DFT results

- monoclinic PdSe2 (palladium diselenide) [No. 14], under 2 GPa pressure: PBEsol a-axis lattice constant 3.909 Å, unit-cell edge length b 5.981 Å, unit-cell parameter c 6.091 Å, density ρ 7.413 g cm⁻³, average nearest-neighbour interatomic distance 2.457 Å, minimum first-shell coordination distance d_min of Se 2.431 Å [measured: PdSe2 (distorted pyrite-type orthorhombic, Pbca) at ambient pressure: density = 6.77 g/cm³]
- Pd2AgGa [P4/mmm]: r²SCAN a-axis lattice constant 2.927 Å, unit-cell parameter c 7.095 Å, density ρ 10.66 g cm⁻³, average nearest-neighbour interatomic distance 2.659 Å
- tetragonal Ti2Ba3S7 [No. 139], under 2 GPa pressure: PBEsol a-axis lattice constant 4.689 Å, unit-cell parameter c 24.73 Å, density ρ 4.472 g cm⁻³, average nearest-neighbour interatomic distance 2.559 Å, minimum first-shell coordination distance d_min of Ba 3.042 Å, maximum distance from Ba to its first-shell neighbors 3.335 Å
- InGa2BP4 [R3m], -0.5% biaxial strain in the (0001) plane: r²SCAN a-axis lattice constant 3.762 Å, unit-cell parameter c 37.69 Å, density ρ 4.194 g cm⁻³, average nearest-neighbour interatomic distance 2.239 Å, minimum first-shell coordination distance d_min of B 1.957 Å, maximum distance from B to its first-shell neighbors 1.957 Å
- trigonal Al2SrC2 [No. 164]: r²SCAN a-axis lattice constant 3.519 Å, unit-cell parameter c 6.587 Å, density ρ 3.894 g cm⁻³, average nearest-neighbour interatomic distance 2.237 Å
- orthorhombic PtIr2Zr [No. 65]: r²SCAN a-axis lattice constant 5.652 Å, unit-cell edge length b 5.654 Å, unit-cell parameter c 3.921 Å, density ρ 17.78 g cm⁻³, average nearest-neighbour interatomic distance 2.800 Å, mean interatomic distance between zirconium and its 12 nearest neighbouring atoms 2.809 Å
- monoclinic InCdLiSe3 [No. 8]: r²SCAN a-axis lattice constant 14.09 Å, unit-cell edge length b 4.235 Å, unit-cell parameter c 6.019 Å, density ρ 4.812 g cm⁻³, average nearest-neighbour interatomic distance 2.557 Å, conventional unit cell angle β 115.2 deg
- tetragonal In2TeS4 [No. 87]: r²SCAN a-axis lattice constant 7.420 Å, unit-cell parameter c 6.797 Å, density ρ 4.309 g cm⁻³, average nearest-neighbour interatomic distance 2.529 Å, mean interatomic distance between indium and its 4 nearest neighbouring atoms 2.499 Å
- ilmenite-type magnesium metagermanate [No. 148], uniaxial strain ∥ [0001]: +0.5%: r²SCAN a-axis lattice constant 4.941 Å, unit-cell parameter c 13.80 Å, density ρ 4.950 g cm⁻³, average nearest-neighbour interatomic distance 1.898 Å, minimum first-shell coordination distance d_min of Mg 2.019 Å, maximum distance from Mg to its first-shell neighbors 2.174 Å [measured: unstrained MgGeO3 (ilmenite, R-3): a = 4.936, c = 13.76 Å, density = 4.97 g/cm³]
- orthorhombic ordered In0.5Al0.5As0.5Sb0.5 [No. 25], biaxially strained by -2.4% in the (100) plane: r²SCAN a-axis lattice constant 4.377 Å, unit-cell edge length b 4.248 Å, unit-cell parameter c 5.988 Å, density ρ 5.048 g cm⁻³, average nearest-neighbour interatomic distance 2.566 Å, minimum first-shell coordination distance d_min of As 2.510 Å
- orthorhombic CdMg2O3 [No. 71]: r²SCAN a-axis lattice constant 3.082 Å, unit-cell edge length b 4.441 Å, unit-cell parameter c 9.380 Å, density ρ 5.407 g cm⁻³, average nearest-neighbour interatomic distance 2.113 Å, mean interatomic distance between cadmium and its 6 nearest neighbouring atoms 2.288 Å
- monoclinic Ta6O [No. 12], biaxially strained by +2.4% in the (001) plane: r²SCAN a-axis lattice constant 4.994 Å, unit-cell edge length b 9.874 Å, unit-cell parameter c 4.756 Å, density ρ 15.68 g cm⁻³, average nearest-neighbour interatomic distance 2.189 Å, minimum first-shell coordination distance d_min of Ta 2.058 Å
- CsSrCO3F [P-6m2]: r²SCAN a-axis lattice constant 5.364 Å, unit-cell parameter c 4.944 Å, density ρ 4.038 g cm⁻³, average nearest-neighbour interatomic distance 1.880 Å, minimum first-shell coordination distance d_min of C 1.288 Å, maximum distance from C to its first-shell neighbors 1.288 Å
- wurtzite CdTe [P63mc]: r²SCAN a-axis lattice constant 4.632 Å, unit-cell parameter c 7.596 Å, density ρ 5.648 g cm⁻³, average nearest-neighbour interatomic distance 2.839 Å, mean interatomic distance between cadmium and its 4 nearest neighbouring atoms 2.840 Å [measured: a = 4.57, c = 7.47 Å, density = 5.9 g/cm³ (wurtzite, 300 K)]
- rhombohedral ScRbTe2 [No. 166]: r²SCAN a-axis lattice constant 4.332 Å, unit-cell parameter c 25.33 Å, density ρ 4.666 g cm⁻³, average nearest-neighbour interatomic distance 3.134 Å, minimum first-shell coordination distance d_min of Te 2.971 Å, maximum distance from Te to its first-shell neighbors 2.971 Å
- L12 Pt3Cr [No. 221]: r²SCAN a-axis lattice constant 3.896 Å, density ρ 17.89 g cm⁻³, average nearest-neighbour interatomic distance 2.755 Å, minimum first-shell coordination distance d_min of Pt 2.755 Å, maximum distance from Pt to its first-shell neighbors 2.755 Å [measured: a = 3.874 Å (quoted Cr-Cr distance along the cube edge)]